alpha-quartz germanium dioxide (No. 152), under 5 GPa pressure; RPBE; computed bandgap 3.25 eV; vs experiment: GeO2 (hexagonal, quartz type, P3121) at ambient pressure: band gap 6.6 eV
Ca2Si2AsP2Cl3 (Cm); r²SCAN; computed bandgap 0.19 eV
CdZnPBr (No. 8); LDA; computed bandgap 0.00 eV
beta-germanium nitride (No. 176); HSEsol; computed bandgap 3.64 eV
HfZrTiN3 (No. 156), +0.5% [0001] uniaxial strain; PBE; computed bandgap 0.00 eV
GeSb2S4 (No. 160), under 1.5 GPa pressure; HSE06 (remark: doubtful: the step to a band edge, which was taken from another method's bands, may not hold here); computed bandgap 0.19 eV
HfSnGe2O8 (I-4), -0.8% uniaxial strain along [001]; PBEsol; computed bandgap 2.44 eV
ZrSn4S8Se2 (No. 156); HSE06@PBE; computed bandgap 1.36 eV
Li2SnN2 (No. 164); PBE; computed bandgap 2.10 eV
LaCo2P2 (No. 139), in the unit cell of LaCo2B2; WC; computed bandgap 0.00 eV
In3TeSeS (No. 8), under biaxial strain of +2% in the (100) plane; PBE+D3(BJ); computed bandgap 0.40 eV
RhCo (No. 187), under biaxial strain of -2% in the (0001) plane; PBE; computed bandgap 0.00 eV
wurtzite aluminum nitride, +1% [0001] uniaxial strain; PBEsol; computed bandgap 4.08 eV; vs experiment: unstrained AlN (wurtzite, P63mc): band gap 6.2 eV (300 K, direct)
Sn3SSe5 (P3m1); GW (G₀W₀@PBE); computed bandgap 0.98 eV; vs experiment: Sn3SSe5 (alloy, P-3m1): optical gap 1.41 eV (300 K, piezoreflectance)
CaCdPF (No. 129); GLLB-SC; computed bandgap 2.50 eV
GeSi3O8 (Cmmm), +1.6% biaxial strain in the (001) plane; HSE06@PBE; computed bandgap 5.72 eV
rhombohedral potassium niobate, +1.6% equibiaxial strain in (0001), other strain components zero; HSE06@PBE; computed bandgap 4.44 eV
InGa2N3 (No. 119), [001] axis strained by +2%, remaining dimensions unchanged; PBE0@PBE; computed bandgap 2.27 eV
LaYAl2O6 (P4/mmm); LDA; computed bandgap 3.09 eV
Al4P3As (No. 6); GW (G₀W₀@PBEsol); computed bandgap 2.46 eV
TaNbCr3Mn (No. 160); LDA; computed bandgap 0.00 eV
Zr4Al3C6 (No. 194); vdW-DF-C09; computed bandgap 0.00 eV
ScGe2SbS5 (No. 156); r²SCAN0; computed bandgap 1.81 eV
cubic perovskite BiAlO3 (Pm-3m), at 2.5 GPa; RPBE; computed bandgap 1.59 eV